First-principles data

Q: What does DFT-PBE give for La1 Lu1 S8 Ta2 (No. 8)?
A: The computed band gap Eg is 0.48 eV.

Q: What does GW (G₀W₀@PBE) give for Al3 As1 P2 (No. 156)?
A: The computed band gap Eg is 1.95 eV.

Task: estimate the DFT-PBEsol result for C1 O6 Si2 (No. 21).
Answer: computed band gap Eg 5.83 eV

Task: estimate the PBE0@PBE result for Ga3 In9 S5 Se6 Te1 (No. 157).
Answer: computed band gap Eg 1.95 eV

Task: estimate the LAK result for Fe6 Ga6 Hf1 (No. 71) (+3% biaxial strain parallel to (001), zero out-of-plane strain).
Answer: computed band gap Eg 0.00 eV

Task: estimate the DFT-PBEsol result for SiS2 (P6222).
Answer: computed band gap Eg 2.02 eV

Task: estimate the DFT-PBE result for CoNiSn2 (Pmm2) (+2.4% uniaxial strain along [100], other dimensions held).
Answer: computed band gap Eg 0.00 eV

Task: estimate the PBE0@PBE result for ordered InTe0.5Se0.5 (No. 160) (at 4 gigapascals).
Answer: computed band gap Eg 1.17 eV

Q: What does HSEsol give for sodium oxide (No. 224) (in the Ag2O lattice)?
A: The computed band gap Eg is 2.03 eV.

Q: What does DFT-r2SCAN give for cadmium hafnate (No. 8)?
A: The computed band gap Eg is 2.58 eV.

Q: What does vdW-DF2 give for LaCu3Pt2 (P6/mmm) (+1.6% uniaxial strain along [1-100])?
A: The computed band gap Eg is 0.00 eV.

Q: What does DFT-r2SCAN give for Al2ZrO5 (Cmcm) (+3.38% shear strain between [100] and [001])?
A: The computed band gap Eg is 5.32 eV.

Task: estimate the r²SCAN+rVV10 result for Al1 In5 P2 Sb4 (No. 156).
Answer: computed band gap Eg 0.00 eV

Task: estimate the DFT-PBE result for ordered Sn0.5Ge0.5 (No. 12) ((010) plane strained biaxially by +4.5%).
Answer: computed band gap Eg 0.00 eV

Task: estimate the DFT-r2SCAN result for a sheet of TaMoSe4 (+3% uniaxial strain in its plane, at right angles to a shortest lattice vector).
Answer: computed band gap Eg 0.00 eV

Task: estimate the DFT-r2SCAN result for Hf2NbCN2 (Imm2).
Answer: computed band gap Eg 0.00 eV

In experiments on HgS (F-43m), the optical gap is 0.54 eV (film, absorption edge from transmission and reflection).
Q: What does DFT-HSE06 give for beta-mercury sulfide (No. 216)?
A: The computed band gap Eg is 0.25 eV.

Q: What does DFT-PBEsol give for In1 N3 Sc2 (No. 164)?
A: The computed band gap Eg is 0.99 eV.

Q: What does DFT-PBE give for HfZrO4 (Pc)?
A: The computed band gap Eg is 3.80 eV.

Task: estimate the r²SCAN+rVV10 result for Cl5 O4 Re2 (No. 1) ((001) plane strained biaxially by -0.75%).
Answer: computed band gap Eg 1.14 eV

Task: estimate the HSE06@PBE result for Hg1 Se1 Te1 Zn1 (No. 3).
Answer: computed band gap Eg 0.60 eV

Q: What does DFT-PBEsol give for Au1 Ni2 Sn1 (No. 63) (-2.4% [100] uniaxial strain)?
A: The computed band gap Eg is 0.00 eV.

Task: estimate the HSE06@PBE result for 1:2 ordered perovskite barium magnesium niobate.
Answer: computed band gap Eg 4.69 eV

Task: estimate the DFT-PBE result for ordered Ga0.5Al0.5N (No. 141).
Answer: computed band gap Eg 1.87 eV

Experiment gives unstrained W (Im-3m) a band gap of 0 eV (a metal, no gap).
Task: estimate the DFT-PBE result for W (Im-3m) (-1.5% biaxial strain in the (001) plane).
Answer: computed band gap Eg 0.00 eV

Q: What does GW (G₀W₀@PBE) give for ordered Ge0.25Si0.75 (No. 160) (+2.4% biaxial strain parallel to (0001), zero out-of-plane strain)?
A: The computed band gap Eg is 0.95 eV.

In experiments on unstrained SrTiO3 (cubic perovskite, Pm-3m), the band gap is 3.3 eV (indirect, approximate).
Q: What does RPBE give for cubic SrTiO3 (Pm-3m) (+2% biaxial strain in the (111) plane, other dimensions held)?
A: The computed band gap Eg is 1.63 eV.

Task: estimate the DFT-PBE result for BaPbS2 (R-3m).
Answer: computed band gap Eg 1.86 eV

Q: What does r²SCAN0 give for nickel dioxide (No. 166)?
A: The computed band gap Eg is 3.45 eV.

Task: estimate the HSE06@PBE result for Mo1 S2 Te2 W1 (No. 156) (-0.8% [1-100] uniaxial strain).
Answer: computed band gap Eg 0.66 eV

When PbTe (Fm-3m) is measured, the band gap is 0.31 eV (rock salt, 300 K).
Task: estimate the GW (G₀W₀@PBE) result for rock-salt PbTe (Fm-3m).
Answer: computed band gap Eg 1.16 eV

Q: What does HSE06@PBE give for Ge3 N8 Si2 Sn1 (No. 6) ((001) plane strained biaxially by -1.6%)?
A: The computed band gap Eg is 3.58 eV.